HfGeW2O10 (space group Pmm2) / PET-OMat-S (machine-learned potential) (remark: doubtful: the cell and its end members may not have kept one structure) / energy of mixing from HfWO5 and GeWO5 in the Pmma structure -8.189 meV/atom
WO₂ (space group P6₃/mmc), atomically thin sheet, 1L nanosheet / DFT-PBE / electron affinity 5.10 eV
RbLi₂H₃ (space group P3̄m1), Mg at the Li position, 1 in every 8 substituted / DFT-r2SCAN (remark: doubtful) / net spin moment of the cell 0.208 μB / largest spin moment on one atom 0.012 μB
TaNbC₂ (space group P3m1), neutral vacancy on the Ta sublattice, calculated in a cell of 36 atoms / DFT-PBEsol / mean outward shift of the defect site's first shell of neighbours 0.185 Å / largest shift of a host atom 0.205 Å
AlTaO₄ (space group C2/m) / HSE06@PBE / theoretical smallest direct gap 6.346 eV
ZrTiN (space group Pmn2₁), (100) facet, 7.9 Å slab / DFT-PBE / density of states within about 0.2 eV of the Fermi level 0.866 states/eV per atom
HfTiS₂Se₂, Bi at the Hf position in a sheet, 25% Bi doping / rev-vdW-DF2 / density of states within about 0.4 eV of the Fermi level 0.169 states/eV per atom
wurtzite AlN (space group P63mc), under -1.5% of biaxial strain in the (0001) plane / HSE06@PBE / theoretical widest gap near the Fermi level 5.717 eV / theoretical gap between filled and empty levels 5.717 eV [measured: unstrained AlN (2H, P63mc): band gap 6.2 eV (300 K)]
YTaBr₃Cl₅ (space group P1) / DFT (LDA) / energy of formation -1.77 eV per atom
La₃AlO₆ (space group Cmc2₁) / DFT-PBEsol / energy of formation -3.45 eV per atom
ScIn₂GaN₄ (space group R3̄m), (112̄0) facet, 8.0 Å slab / DFT-PBEsol / theoretical band gap 0.00 eV
Pd₃Zn (space group P6₃/mmc), (0001) facet, 6.8 Å slab / DFT-PBE / mean distance to the nearest neighbour 2.730 Å / distance between the film's outermost nuclei 4.499 Å / shortest distance between two atoms 2.706 Å
Ni (space group Fm3̄m), substitutional Zn dopant, 1 in every 27 substituted / DFT-PBEsol / density of states within about 0.4 eV of the Fermi level 1.472 states/eV per atom / spin polarisation near the Fermi level -63.35 % / largest spin moment on one atom 0.646 μB
alpha-cristobalite SiO₂, (100) facet, 10.0 Å slab / DFT-HSE06 / ionization potential 8.61 eV [measured: SiO2 (amorphous): ionisation energy 9.4 eV]
Ge₃SiO₈ (space group Cmmm), neutral O self-interstitial, supercell size: 24 atoms, reference: pure elements / MACE-MPA-0 (machine-learned potential) / defect formation energy 3.94 eV
B11 TiAg, (100) facet, 8.6 Å slab / DFT-PBEsol / mean distance to the nearest neighbour 2.732 Å / distance between the film's outermost nuclei 7.208 Å / shortest distance between two atoms 2.639 Å
Ge₅S₂Te₃ (space group Cm), neutral vacancy on the S sublattice (site 1 of 2), calculated in a cell of 30 atoms / RPBE (remark: doubtful: the k-points may have missed a band edge, or a crossing of bands) / theoretical widest gap near the Fermi level 0.356 eV
PtSeTe (space group P3m1), sheet, 3 layers / optB88-vdW / density of states within about 0.2 eV of the Fermi level 0.277 states/eV per atom
MgPb (space group Pmma) / DFT (LDA) (remark: doubtful: the k-mesh, or the interpolation on it, may be too coarse) / density of states within about 0.2 eV of the Fermi level 0.382 states/eV per atom
WMoO₂S₂ (space group P6̄m2), Al at the Mo position, (0001) biaxial strain ε_∥ = -1% (ordered-cell indexing), 1 of 4 sublattice sites / DFT-r2SCAN (remark: doubtful: it includes the strain energy of another functional's geometry) / substitution energy 1.14 eV
wurtzite GaSb (space group P6₃mc), (101̄0) facet, 3.8 Å slab / revPBE / electron affinity 3.39 eV [measured: GaSb (F-43m): electron affinity 4.1 eV]
As₄SeS₅, atomically thin sheet / DFT-PBE / mean distance to the nearest neighbour 2.301 Å / height between the outermost atoms 2.623 Å / lattice constant a 4.514 Å / lattice constant b 11.57 Å / mean distance from Se to its 2 nearest neighbours 2.456 Å / mean distance from S to its 2 nearest neighbours 2.296 Å
NbW₂Si₆ (space group C2/m) / rSCAN / density of states within about 0.2 eV of the Fermi level 0.262 states/eV per atom
Sn₂STe (space group Cm), (010) facet, 4.3 Å slab / DFT-PBEsol / surface energy 0.22 J/m²
3R-GaSe, neutral Se on the Ga site (site 2 of 2), calculated in a cell of 28 atoms / PBE+D3 / theoretical widest gap near the Fermi level 0.591 eV / theoretical gap between filled and empty levels 0.000 eV [measured: undoped GaSe (R3m): band gap 2.1 eV (Photoluminescence)]
InGaAl2P4 (space group P3m1), (11-20) surface, 5.9 Å film / SCAN / theoretical smallest direct gap 1.446 eV
WMoS₃Se (space group P3m1), Bi at the Se position, 1 in every 4 substituted / DFT (LDA) (remark: doubtful) / net spin moment of the cell 0.000 μB / largest spin moment on one atom 0.000 μB
rock-salt NaCl, (001) facet, 14.0 Å slab / DFT-PBEsol / surface energy 0.17 J/m² [measured: surface energy 0.3 J/m² ((001) face, extrapolated to 0 K, cleavage or contact angle)]
KEuAu₂Al₂ (space group Cm), (010) facet, 4.9 Å slab / MACE-MPA-0 (machine-learned potential) / surface energy 0.39 J/m²
LiAgTaNbO₆ (space group C2), neutral Li self-interstitial, supercell size: 30 atoms, reference: pure elements / DFT-PBE / defect formation energy -0.66 eV
YNbO₄ (space group P2/c) / DFT (LDA) / theoretical smallest direct gap 3.670 eV [measured: YNbO4 (C2/c): band gap 4.1 eV (powder, absorption edge and luminescence excitation)]
K₃Mn₂Cl₇ (space group I4/mmm), neutral vacancy on the K sublattice (12-fold site), supercell size: 24 atoms, reference: pure elements / DFT-PBE / defect formation energy 3.31 eV